Calculated properties

Calculations on AuScS2 (space group R-3m) with PET-OMAD-S (machine-learned potential) (remark: without LO-TO splitting) yield an ω_max(Γ) of 417 1/cm. Calculations on LiIrTe2 (space group P-3m1) (+2.25% shear strain between [11-20] and [1-100]) with DFT (r2SCAN) (remark: without LO-TO splitting) yield an ω_max(Γ) of 251 1/cm. With hybrid DFT (HSE06), we obtain for MgVO3 (space group No. 63) (+1.6% (100) biaxial strain, out-of-plane dimension fixed) (remark: without LO-TO splitting) an ω_max(Γ) of 994 1/cm. With DFT (r2SCAN), we obtain for Ca2Pb3O8 (space group C2/m) (at 10 GPa) (remark: without LO-TO splitting) an ω_max(Γ) of 604 1/cm. With DFT (LDA), we obtain for GaBrI2 (space group No. 12) (3 GPa) (remark: without LO-TO splitting) an ω_max(Γ) of 291 1/cm. With DFT (PBEsol), we obtain for K2NiF4-type rubidium tetrachlorocadmate (remark: without LO-TO splitting) an ω_max(Γ) of 250 1/cm. Calculations on MnGaP2O8 (space group C2) (on the lattice of AlGaP2O8) with DFT (r2SCAN) (remark: without LO-TO splitting) yield an ω_max(Γ) of 1150 1/cm. Calculations on RbAgO2 (space group No. 47) (with the lattice vectors of KAgO2) with DFT (r2SCAN) (remark: without LO-TO splitting) yield an ω_max(Γ) of 605 1/cm. With DFT (r2SCAN), we obtain for MgHg2Zn3Te6 (space group No. 156) (-2.4% uniaxial deformation along [0001]) (remark: without LO-TO splitting) an ω_max(Γ) of 280 1/cm. Calculations on Co4Ni4AsP3 (space group No. 107) (5 GPa) with DFT (PBEsol) (remark: without LO-TO splitting) yield an ω_max(Γ) of 490 1/cm. Calculations on Ag3H2F (space group No. 139) with hybrid DFT (HSE06) (remark: without LO-TO splitting) yield an ω_max(Γ) of 1632 1/cm. Calculations on KCuO (space group I4/mmm) (-1.5% biaxial strain in the (001) plane) with hybrid DFT (HSE06) (remark: without LO-TO splitting) yield an ω_max(Γ) of 611 1/cm. In experiments on BeTe (F-43m), the highest zone-centre phonon is 461 cm⁻¹ (film, Raman scattering). With MACE-MPA-0+D3(BJ) (machine-learned potential), we obtain for BeTe (beryllium telluride) (space group No. 216) (strained +1.5% in shear between [110] and [001]) (remark: without LO-TO splitting) an ω_max(Γ) of 483 1/cm. Calculations on Sb3Se2 (space group No. 166) (with the lattice vectors of Sb3Te2) with hybrid DFT (HSE06) (remark: doubtful: a control may not isolate what it is meant to, or may not be quite as described; without LO-TO splitting) yield an ω_max(Γ) of 184 1/cm. Calculations on SnZnSe2 (space group No. 59) with DFT (LDA) (remark: without LO-TO splitting) yield an ω_max(Γ) of 241 1/cm. Calculations on Au2CdSiTe4 (space group I-42m) with DFT (LDA) (remark: without LO-TO splitting) yield an ω_max(Γ) of 339 1/cm.